According to GFN1-xTB (tight binding), B incorporated on the Si sublattice (B_Si) (next to 4 Si) in GeSi2 (P3m1) (1 in every 36 substituted) has a calculated largest eigenvalue gap in the neighborhood of the Fermi level of 0.343 eV and a calculated HOMO-LUMO gap of 0.000 eV.
According to HSE06, the (110) surface of rock-salt CsCl (Fm-3m) (12.2 Å film) has a calculated min. direct gap of 5.376 eV. In experiments on bulk CsCl (Pm-3m), the band gap is 8.2 eV.
At the PBEsol level, a neutral vacancy on the F sublattice (V_F) in matlockite-type BaFBr (P4/nmm) (24 atoms per supercell) shows a highest spin moment of any atom of 0.031 Bohr magnetons.
According to r2SCAN, ordered AgI0.5Br0.5 (P4/mmm) has a highest phonon frequency at q = 0 for the cell used in the calculation of 120.2 1/cm.
At the r²SCAN+rVV10 level, ordered Mg0.5Cd0.5S0.5Te0.5 (Pmm2) shows an electron effective mass m* of 0.20 m_e.
According to HSE06, Ge incorporated on the Ga sublattice (Ge_Ga) in a sheet of ordered In0.5Ga0.5S (11.1% Ge-doped) has a calculated largest eigenvalue gap in the neighborhood of the Fermi level of 1.278 eV and a highest spin moment of any atom of 0.159 Bohr magnetons.
According to MACE-MPA-0 (machine-learned potential), an ordered Sn0.25Si0.75(10-10) slab (P-3m1) (H-passivated thin film, t = 7.0 Å) has a surface formation energy with respect to the bulk and H2 molecules of 0.065 J m-2.
According to PET-OMat-S (machine-learned potential), a PdNiSi2(001) slab (P21/m) (thickness t = 5.9 Å) has an E_surf of 1.4 J m-2.
At the rev-vdW-DF2 level, a sheet of Ge2SSe (Pmc21) (1 layer) shows an electron affinity of 3.5 eV.
According to MACE-MPA-0 (machine-learned potential), an ordered Mg0.25Cd0.25Zn0.5O(11-20) slab (P3m1) (thickness t = 8.3 Å) has an E_surf of 0.8 J m-2.
At the PBEsol level, ordered AlAs0.2Sb0.8 (Cm) shows an electron effective mass m* of 0.31 m_e.
According to PBEsol, Na2CO3 (C2/m) has an average volume per atom of 11 Å³ per atom. When Na2CO3 (C2/m) is measured, the volume is 11.39 Å³/atom (110 K, diffraction).
At the r2SCAN level, Si incorporated on the N sublattice (Si_N) (site 1 of 2) in Ga2NP (P3m1) (1 in every 8 substituted) shows an a-axis length of 3.564 Å, a c-axis lattice parameter of 11.81 Å, an average distance from the dopant site to its 4 nearest neighbors of 2.294 Å and a volume change per atom of 4.176 %.
At the PBE+D3(BJ) level, ordered Mg3PSb0.5As0.5 (C2/m) shows an enthalpy of formation of -0.4 eV atom⁻¹.
According to PET-OMAD-S (machine-learned potential), ordered PbSe0.75S0.25 (Pm-3m) has an average volume per atom of 28 Å³ per atom.
According to r2SCAN, Te incorporated on the Br sublattice (Te_Br) in ordered TiNCl0.5Br0.5 (Pmm2) (1 in every 4 substituted) has a highest spin moment of any atom of 0.300 Bohr magnetons.
At the PBE level, a sheet of Zr2S2TeSe shows a workfunction of 5.0 eV.
At the r²SCAN+rVV10 level, a (100) film of LaNi2Si2 (about 8 Å thick (on the ordered crystal's own axes)) shows a workfunction of 3.8 eV.
According to PBE, an InAl2P2As(100) slab (Imm2) (thickness t = 6.0 Å) has an electron affinity of 5.0 eV.
At the LDA level, an ordered Ga0.8Al0.2P0.2As0.8(010) slab (Cm) (thickness t = 7.9 Å) shows a VBM depth below vacuum of 5.3 eV.
According to BLYP, Hf3CN2 (P-3m1) has an average DOS within approximately ±0.4 eV of the Fermi level of 0.257 states/eV per atom.
At the r2SCAN level, a neutral vacancy on the Ti sublattice (V_Ti) in TiP (Fm-3m) (supercell of 32 atoms, under phosphorus-rich conditions) (remark: doubtful) shows a formation energy of 0.1 eV.
According to PBE, a rutile VO2(001) slab (thickness t = 4.3 Å) has an E_surf of 1.4 J m-2.
At the PBEsol level, a neutral P interstitial in GaBP2 (P3m1) (36-atom cell) (remark: doubtful) shows a net spin magnetisation per cell of 0.245 Bohr magnetons and a highest spin moment of any atom of 0.041 Bohr magnetons.